Simulation summary

Within GW (G₀W₀@HSE06), InGaB2As4 (No. 1) (+0.75% biaxial strain parallel to (001)) is found to have a theoretical smallest direct gap of 0.761 eV.
Within DFT-HSE06, BaF2 (P4/nmm) (-1.5% uniaxial strain along [110], other dimensions held) is found to have a theoretical smallest direct gap of 8.472 eV, an energy relative to the unstrained cell of 0.833 meV/atom and a uniaxial stress, positive in tension of -0.995 GPa. In experiments on unstrained BaF2 (Fm-3m), the smallest direct gap is 11.0 eV (far-UV reflectance).
Within GW (G₀W₀@r2SCAN), Se2F (No. 12) is found to have a theoretical smallest direct gap of 1.266 eV.
Within HSEsol, ZrTiPt2Si2 (R3m) is found to have a theoretical smallest direct gap of 2.139 eV.
K6Fe2O5 (No. 8) (uniaxial strain ∥ [001]: -0.8%) was studied in DFT-HSE06, where its theoretical smallest direct gap equals 2.880 eV and its uniaxial stress, positive in tension equals -0.245 GPa.
Within DFT-PBEsol, tetragonal scheelite BiVO4 (I41/a) (-3% uniaxial strain along [001]) is found to have a theoretical smallest direct gap of 2.104 eV.
Within DFT-r2SCAN, TiSHCl (No. 160) is found to have a theoretical smallest direct gap of 1.618 eV.
Zn3Hg2SeTe4 (R3m) was studied in DFT-HSE06, where its theoretical smallest direct gap equals 0.675 eV.
Within DFT-HSE06, ordered Y2Se0.5Te2.5 (No. 12) (remark: doubtful) is found to have a theoretical smallest direct gap of 0.435 eV.
CsNa2Cl3 (No. 164) was studied in PBEsol0, where its theoretical smallest direct gap equals 6.593 eV.
36H-silicon carbide (No. 156) (+1% (0001) biaxial strain, out-of-plane dimension fixed) was studied in GFN1-xTB (tight binding), where its theoretical smallest direct gap equals 2.924 eV. Measurements on unstrained SiC (3C, F-43m) find a smallest direct gap of 5.8 eV (X5v-X1c critical point transition, assigned with band calculation, reflectivity).
BaP2O4H4 (No. 68) (uniaxial strain ∥ [001]: +0.5%) was studied in GW (G₀W₀@PBEsol), where its theoretical smallest direct gap equals 7.680 eV.
SrCaZnP2 (No. 36) (-3% biaxial strain parallel to (001)) was studied in PBEsol+D3(BJ), where its theoretical smallest direct gap equals 0.951 eV.
Within HSE06+D3, tribromofluoromethane (CBr3F) (No. 62) (pressurized to 6 GPa) is found to have a theoretical smallest direct gap of 4.705 eV.
Within DFT-HSE06, CdHfSi2O7 (No. 5) is found to have a theoretical smallest direct gap of 5.690 eV, a hole mass (harmonic mean over directions) of 1.907 m_e and a median energy of the optical transitions of 12.78 eV.
tin disulfide (SnS2) (No. 227) (sheared by +2.4% between the [001] and [110] axes) was studied in DD-r2SCANH, where its theoretical smallest direct gap equals 2.428 eV. Experiment gives unstrained SnS2 (P-3m1) a smallest direct gap of 2.88 eV (optical measurement).